Calculated properties

Calculations on In2Al3N5 (indium aluminum nitride) (C2/m) (+1% isotropic strain within the (001) plane) with HSE06 yield a theoretical Eg^dir of 3.407 eV.
With rSCAN, we obtain for TlVF8 (Amm2) (-1% uniaxial strain along [001]) a theoretical Eg^dir of 2.743 eV.
With HSE06+D3, we obtain for boron triiodide (BI3) (P6_3/m) (under 4 GPa) a theoretical Eg^dir of 3.112 eV and a directionally averaged hole effective mass (harmonic mean) of 0.624 m_0.
Calculations on Cs2SeI6 (Fm-3m) with DD-RSH-CAM yield a theoretical Eg^dir of 2.235 eV.
Calculations on HfGeN2O (Cc) (-1% isotropic strain within the (001) plane) with HSE06 yield a theoretical Eg^dir of 4.860 eV, a strain energy per atom of 2.077 meV per atom and an average in-plane stress (tensile positive) of -1.856 GPa.
Calculations on thoreaulite (SnTa2O6) with r²SCAN yield a theoretical Eg^dir of 2.467 eV.
Calculations on BeAs2 (beryllium arsenide) (C2/c) (under 4 GPa) with revTPSS yield a theoretical Eg^dir of 0.389 eV.
With HSE06, we obtain for tialite (aluminum titanate) a theoretical Eg^dir of 5.100 eV, a directionally averaged hole effective mass (harmonic mean) of 0.975 m_0, a modulus of rigidity (Hill average) of 105.4 GPa, a modulus of elasticity (Hill average) of 269.8 GPa, a Poisson's ratio (Hill) of 0.280 and an isotropic aggregate VP of 9.608 km/s. Measurements on it find a Young's modulus of 18 GPa (300 to 1260 K, mean over range, likely microcracked ceramic) and a Poisson's ratio of 0.2.
With HSE06, we obtain for AgAlZrSe4 (silver aluminum zirconium selenide) (I-4) a theoretical Eg^dir of 2.795 eV and a directionally averaged hole effective mass (harmonic mean) of 1.200 m_0.
Calculations on CaMg3Ti4N8 (calcium magnesium titanium nitride) (P1) with vdW-DF2 yield a theoretical Eg^dir of 2.693 eV.
With HISS, we obtain for MgPb2SnTe4 (magnesium lead tin telluride) (P2/m) a theoretical Eg^dir of 0.807 eV.
Calculations on InCuS2 (indium copper sulfide) (R-3m) with B1WC yield a theoretical Eg^dir of 2.262 eV. In the lab, InCuS2 (chalcopyrite, I-42d) shows a band gap of 1.5 eV.
With PBEsol, we obtain for Pb5SnSe6 (lead tin selenide) (P-3m1) (uniaxial strain ∥ [0001]: +2%) (remark: doubtful: the gap is so narrow that the bands may be crossed or inverted) a theoretical Eg^dir of 0.200 eV.
With mTASK, we obtain for SiCl3At (Pmn2_1) a theoretical Eg^dir of 5.752 eV.
Calculations on strontium peroxide (SrO2) (I4/mmm) (under 3 GPa) with rSCAN yield a theoretical Eg^dir of 3.389 eV.
With vdW-DF-C09, we obtain for brannerite-type ZnV2O6 (C2/m) (+3% biaxial strain in the (010) plane, other dimensions held) a theoretical Eg^dir of 2.399 eV. In experiments on unstrained ZnV2O6 (C2/m), the smallest direct gap is 2.6 eV (powder, diffuse reflectance).
Calculations on Ge6SnSi3C6 (Pm) with r2SCAN0 yield a theoretical Eg^dir of 1.640 eV.
With TPSS, we obtain for TiInAgCu2Se4 (P-42m) a theoretical Eg^dir of 1.424 eV.
With SCAN0, we obtain for Al2GeS (I-42d) (under 4 GPa) a theoretical Eg^dir of 2.932 eV.
With HSE06, we obtain for InBAl2N4 (P3m1) a theoretical Eg^dir of 2.268 eV.
Calculations on Zr3PtS6Se2 (R-3m) (uniaxial strain ∥ [0001]: -1.6%) with r2SCAN50 yield a theoretical Eg^dir of 3.358 eV.
With TASK, we obtain for oxammite (C2H10N2O5) (under 8 GPa) a theoretical Eg^dir of 4.042 eV.
With GW (G₀W₀@HSE06), we obtain for Hf3ZrO8 (hafnium zirconium oxide) (Amm2) ((001) plane strained biaxially by +3%, remaining dimensions unchanged) a theoretical Eg^dir of 6.147 eV.
Calculations on C16H16N2Se4 (P-1) with HSE06+D3(BJ) yield a theoretical Eg^dir of 2.179 eV.
Calculations on SnO (Pmn21) (-0.5% biaxial strain in the (100) plane) with PBEsol+D3 yield a theoretical Eg^dir of 1.861 eV. In experiments on unstrained SnO (P4/nmm), the smallest direct gap is 2.27 eV.
With N12, we obtain for MgTiIrAl (F-43m) a theoretical Eg^dir of 1.278 eV.
Calculations on Hf3Si5C8 (P3m1) with MGGAC yield a theoretical Eg^dir of 1.628 eV.
With HSE06, we obtain for NaSrSb (sodium strontium antimonide) (P6_3/mmc) (uniaxial strain ∥ [1-100]: +0.5%) a theoretical Eg^dir of 0.262 eV, a strain energy per atom of 0.016 meV per atom and a uniaxial normal stress (compression negative) of 0.057 GPa.
With r²SCAN, we obtain for YSc6InN8 (yttrium scandium indium nitride) (C2/m) a theoretical Eg^dir of 0.796 eV.
With M06-SX, we obtain for AgSeO2F (P2_1/m) (at the lattice parameters of NaSeO2F) a theoretical Eg^dir of 4.503 eV.
Calculations on ZnLiAgGeTe4 (I-4) with HSE06 yield a theoretical Eg^dir of 0.896 eV.
Calculations on MgY2Te4 (magnesium yttrium telluride) (R-3m) with GW (G₀W₀@r2SCAN) yield a theoretical Eg^dir of 2.816 eV.